Calculated properties

Nb3VAu2 (C2/m, monoclinic); PET-OMAD-S (machine-learned potential); volume 16.5 Å³ per atom
TaMoC2 (P-6m2); AM05; volume 10.7 Å³ per atom
BiMoN3 (Ama2), +1% uniaxial strain along [100]; SevenNet-l3i5 (machine-learned potential); volume 16.3 Å³ per atom
Ba5BiAsO2 (Cm); PBEsol; volume 31.7 Å³ per atom
C10F22 (P-1, triclinic); rVV10 (remark: doubtful); volume 11.1 Å³ per atom
HfTa2TiO8 (P2/m, monoclinic), pressure: 5 GPa; PET-OMat-S (machine-learned potential); volume 11.7 Å³ per atom
V5Ru3 (P4/mmm), +0.75% biaxial strain in the (001) plane; HSE06; volume 13.2 Å³ per atom
Pt10GaPb (Pmmm, orthorhombic); PET-MAD-S 1.6 (machine-learned potential); volume 15.9 Å³ per atom
Au2In2Sn (P-3m1); PET-OMAD-S (machine-learned potential); volume 23.2 Å³ per atom
MoO2 (C2/m); MACE-MPA-0 (machine-learned potential); volume 13.1 Å³ per atom [experiment: MoO2 (P21/c): volume 10.96 Å³/atom (diffraction)]
In5AlSb6 (P3m1); r²SCAN; volume 34.2 Å³ per atom
InAt (Fm-3m, cubic); WC; volume 40.3 Å³ per atom
OsPt4Ni3 (I4/mmm, tetragonal); r²SCAN; volume 13.5 Å³ per atom
Ca3Fe2PbO9 (P-3m1, trigonal); r²SCAN; volume 12.5 Å³ per atom
SnO2 (I-42d, tetragonal); r²SCAN; volume 22.4 Å³ per atom [experiment: SnO2 (P42/mnm): volume 11.97 Å³/atom (diffraction)]
HfCrRuAl (F-43m, cubic), +2.4% equibiaxial strain in (111); r²SCAN; volume 16.0 Å³ per atom